DFT results

## monoclinic Ga₂AlPS₃ in Cm
GW (G0W0 from r2SCAN) results
computed electronic band gap: 2.67 eV

## monoclinic Ca₅B₃O₉F in Cm
DFT (LDA) results
computed electronic band gap: 4.08 eV

## HfZrO4 in Cmmm
SCAN0 results
computed electronic band gap: 6.42 eV

## rhombohedral GaAl₄P₄Sb in R3m
DFT-HSE06 results
computed electronic band gap: 0.66 eV

## tetragonal GeH₈ in I4̄m2, pressure: 1 GPa
DD-RSH-CAM results
computed electronic band gap: 10.19 eV

## hexagonal TiRuSi in P6̄2m
DFT-HSE06 results
computed electronic band gap: 0.00 eV

## tetragonal dipotassium monoxide in P4₂/mnm
GW (G0W0 from r2SCAN) results
computed electronic band gap: 1.92 eV

## tetragonal VFe₂Ni₃ in P4/mmm, (001) in-plane biaxial strain of +2.4%
DFT-r2SCAN results
computed electronic band gap: 0.00 eV

## trigonal Ca₃FeNb₂O₉ in P3̄m1, pressure: 3 GPa
DFT-HSE06 results
computed electronic band gap: 0.00 eV

## trigonal MgGeZnSe₃ in P3m1, pressure: 1.5 GPa
DFT-r2SCAN results
computed electronic band gap: 0.20 eV

## monoclinic dimercury sulfate in P2/c, (001) in-plane biaxial strain of +2.4%
HSE06@PBE results
computed electronic band gap: 2.86 eV

## wurtzite indium monoarsenide, +6.75% shear deformation between [0001] and [11̄00]
r2SCAN0 results
remark: doubtful
computed electronic band gap: 1.19 eV
measured: InAs (wurtzite, P63mc): band gap = 0.48 eV (nanostructure, 10 K, polarized photocurrent spectroscopy)